DFT results

crystal  space group  system  lab value  theory  result
rhombohedral Th$_2$CN  R-3m  -  -  derived from the RPA on the volume (on r2SCAN's orbitals)  mass of Th per volume by the RPA 10.56 g/cm³
CdO  F-43m  -  CdO (Fm-3m): volume = 12.94 Å³/atom (diffraction)  HSE06  volume 16.3 Å³ per atom
hexagonal TbCuGe  P6$_3$mc  -  -  PBEsol  volume 18.4 Å³ per atom
tetragonal CdIn$_2$GeN$_4$(1 1 0) slab  I-42m  -  -  r2SCAN+rVV10  surface energy 1.80 J/m²
Co4Al5Si  C2/m  -  -  r2SCAN  magnetic moment 0.00 μB per atom
orthorhombic Al$_5$O$_6$(BO$_3$)  Cmc2$_1$  -  -  r2SCAN  magnetic moment 0.00 μB per atom
cubic AcSb  Fm-3m  -  -  r2SCAN+rVV10  formation energy -1.50 eV per atom
HfTiRu2  Fm-3m  (110) surface  -  r2SCAN  surface energy 2.62 J/m²
orthorhombic ordered ScSe$_{0.25}$S$_{0.75}$  Cmmm  -  -  r2SCAN  volume 18.4 Å³ per atom
SiF4  I-43m  -  -  r2SCAN+rVV10  bulk modulus 12 GPa
K2HgSnS4  I-42m  -  -  r2SCAN  calculated band gap 2.37 eV
MgPuO4  Cmmm  -  -  r2SCAN  shear modulus 64 GPa; Young's modulus 166 GPa